HSE12s gives Au<sub>3</sub>Cd<sub>2</sub>AsO<sub>6</sub> (C2/m) a calculated band gap of 0.95 eV.

HSE06 hybrid DFT gives Al2S3 (Cm) (on the lattice of Ga2S3) a calculated band gap of 2.85 eV. Measurements on unstrained Al2S3 (wurtzite) find a band gap of 4.1 eV (298 K).

HSE12+SOC predicts that Ca2Al3Ga5 (Pm) has a calculated band gap of 0.00 eV.

HSE06 hybrid DFT predicts that AlAsSSe3 (P1) (-0.8% uniaxial strain along [010]) has a calculated band gap of 1.95 eV.

r2SCAN meta-GGA gives chalcopyrite CdSnP<sub>2</sub> (I-42d) (+2% biaxial strain in the (100) plane) a calculated band gap of 0.66 eV. In the lab, unstrained CdSnP2 (I-42d) shows a band gap of 1.17 eV.

B3LYP predicts that Ga<sub>4</sub>Al<sub>2</sub>As<sub>3</sub>Sb<sub>3</sub> (P3m1) has a calculated band gap of 0.66 eV.

HSE06 hybrid DFT predicts that YbAu<sub>2</sub> (Fd-3m) (remark: 4f levels left out) has a calculated band gap of 0.00 eV.

LDA+SOC predicts that TaVMoGa<sub>4</sub> (I-4m2) has a calculated band gap of 0.00 eV.

GW (G0W0 from PBE) gives C6H6BFO2 (P21/c) (+1% biaxial strain in the (010) plane) a calculated band gap of 6.39 eV.

r²SCAN+D4 gives C14H8S6 (P21/c) (at 1 GPa) a calculated band gap of 1.05 eV.

HSE06 hybrid DFT gives SnSiO4 (P312) (+1.5% biaxial strain in the (0001) plane) a calculated band gap of 3.87 eV.

HSE06 hybrid DFT predicts that Ag<sub>3</sub>Cu<sub>3</sub>Sn<sub>2</sub> (Pmmm) has a calculated band gap of 0.00 eV.

HSE06 hybrid DFT gives ordered Cd<sub>0.25</sub>Hg<sub>0.75</sub>S<sub>0.625</sub>Se<sub>0.375</sub> (P3m1) (on the lattice of Mg2Hg6S5Se3) a calculated band gap of 0.33 eV.

DFT (PBEsol) predicts that MnS2 (Fd-3m) has a calculated band gap of 0.00 eV. As measured, MnS2 (Pa-3) has a band gap of 2.0 eV (approximate value quoted from Zhou et al.).

vdW-DF gives W<sub>2</sub>Ru (P-3m1) a calculated band gap of 0.00 eV.

HSE06 hybrid DFT predicts that LaRu<sub>2</sub>Si<sub>2</sub> (I4/mmm) (on the lattice of URu2Si2) has a calculated band gap of 0.00 eV. In experiments on unstrained LaRu2Si2 (ThCr2Si2 type, I4/mmm), the band gap is 0 eV (a metal, no gap).

TASK gives HfAgF<sub>6</sub> (R-3) a calculated band gap of 0.00 eV.

HISS predicts that Fe<sub>4</sub>MnPd<sub>3</sub> (P4/mmm) has a calculated band gap of 0.00 eV.

HSE06 hybrid DFT gives Co<sub>5</sub>PbGe (P4/mmm) (remark: doubtful: the cell isn't fully relaxed) a calculated band gap of 0.00 eV.

HSE06 hybrid DFT gives NaLiPb<sub>2</sub>S<sub>3</sub> (Cm) a calculated band gap of 1.83 eV.

HSE06 hybrid DFT predicts that half-Heusler TiPtGe (F-43m) (+1.2% biaxial strain in the (110) plane) has a calculated band gap of 1.52 eV.

HSE12s predicts that TiAg (Imma) has a calculated band gap of 0.00 eV.

rVV10 gives FeSi-type RuSi (P2<sub>1</sub>3) (+1.5% biaxial strain in the (111) plane) a calculated band gap of 0.19 eV. Measurements on unstrained RuSi (P213) find a band gap of 0.26 eV (electrical transport).

rVV10 predicts that WTe<sub>3</sub> (Cmcm) (on the lattice of NbTe3) has a calculated band gap of 0.00 eV.

r²SCAN+rVV10 predicts that TiMo3Se2Te6 (P3m1) has a calculated band gap of 0.00 eV.

HSE06 hybrid DFT gives AuNCO (Pm) a calculated band gap of 1.35 eV.

DFT-LDA predicts that NbMoSeTe<sub>3</sub> (P-6m2) (-0.75% uniaxial strain along [1-100]) has a calculated band gap of 0.00 eV.

HSE06 hybrid DFT predicts that SnMo<sub>3</sub>SSe<sub>7</sub> (P3m1) has a calculated band gap of 0.00 eV.

HSE06 hybrid DFT predicts that In<sub>3</sub>Bi<sub>3</sub>Te<sub>5</sub>Se (Cm) has a calculated band gap of 0.56 eV.

HSE06 hybrid DFT gives BaSr<sub>2</sub>MgTe<sub>4</sub> (Imma) a calculated band gap of 2.10 eV.

HSE06 hybrid DFT gives CoIn<sub>2</sub>Ni<sub>2</sub> (I4mm) a calculated band gap of 0.00 eV.

rev-vdW-DF2 gives SbP<sub>5</sub> (Cm) (-4.5% biaxial strain in the (001) plane) a calculated band gap of 0.00 eV.